Computed values

Crystal	Space group	System	experiment	Method	Remark	Result
Sc₂OSSe	#186	(112̄0) slab, film thickness 3.6 Å	-	LDA	doubtful: it includes the strain energy of another functional's geometry	surface energy 0.90 J/m2
(0 0 1) cubic Ni surface	Fm-3m	8.7 Å thick film	-	revPBE	doubtful	total magnetic moment per atom 0.68 Bohr magnetons per atom
(1 1 0) tetragonal TiTaNbC<sub>3</sub> surface	I4mm	8.8 Å thick film	-	PBE	doubtful: it includes the strain energy of another functional's geometry	surface energy 1.50 J/m2
rhombohedral PbSnO<sub>3</sub>	R3c	-	PbSnO3 (Fd-3m): band gap = 2.8 eV (powder, UV-vis diffuse reflectance)	HSE06@PBE	-	calculated bandgap energy 2.68 eV
orthorhombic RbCuBr<sub>3</sub>	Pbcn	-	-	r2SCAN	not the ground state	total magnetic moment per atom 0.20 Bohr magnetons per atom
B20 RuSi	-	neutral vacant silicon site, 32-atom supercell, Si-rich conditions	-	SevenNet-0 (machine-learned potential)	-	defect formation enthalpy ΔH<sub>f</sub> 1.75 eV
trigonal CuZnO<sub>2</sub>	P3m1	-	-	MACE-MPA-0 (machine-learned potential)	-	single-crystal elastic constant C44 20.51 GPa; Poisson's ratio from the Hill-averaged bulk and shear moduli 0.413
monoclinic SnSi<sub>7</sub>C<sub>8</sub>	Cm	indium at the silicon position (site 5 of 7), 1-in-14 replacement	-	SCAN	doubtful	total spin moment m<sub>s</sub> of the cell 0.336 Bohr magnetons; largest local magnetic moment (spin contribution) 0.068 Bohr magnetons
(11-20) hexagonal ScBC surface	P6<sub>3</sub>/mmc	8.7 Å thick film	-	r2SCAN	-	surface energy 2.20 J/m2
rhombohedral AgCrSeTe	R3m	-	-	LDA	-	total magnetic moment per atom 0.75 Bohr magnetons per atom
(0 1 0) orthorhombic SnSiO<sub>4</sub> surface	Cmmm	13.0 Å thick film	-	PBEsol	-	calculated minimum direct energy gap 1.411 eV
(0 0 1) monoclinic Ta<sub>3</sub>Nb<sub>2</sub> surface	C2/m	5.1 Å thick film	-	PBEsol	doubtful: it includes the strain energy of another functional's geometry	surface energy 2.87 J/m2
(0 1 0) hexagonal Ti<sub>2</sub>SiGe surface	P-6m2	5.2 Å thick film	-	PBEsol	-	work function 3.88 eV
rhombohedral Mg<sub>4</sub>ZnO<sub>5</sub>	R-3m	hydrogen at the oxygen position (site 3 of 3), 1-in-20 replacement	-	LDA	doubtful: it includes the strain energy of another functional's geometry	substitutional energy 6.53 eV
tetragonal RhCuAl<sub>2</sub>	P4/mmm	-	-	RPBE	-	density of states within about 0.2 eV of the Fermi energy 0.296 states/eV per atom; average v<sub>F</sub> 7.130 10⁵ m/s
trigonal SnGe<sub>2</sub>Si<sub>9</sub>	P31m	-	-	r2SCAN	-	H<sub>V</sub> (empirical estimate) 9.219 GPa; longitudinal wave velocity of the polycrystalline aggregate 7.111 km s⁻¹; polycrystalline shear wave velocity 4.292 km s⁻¹; Debye temperature Θ<sub>D</sub> from the average sound velocity 507.5 K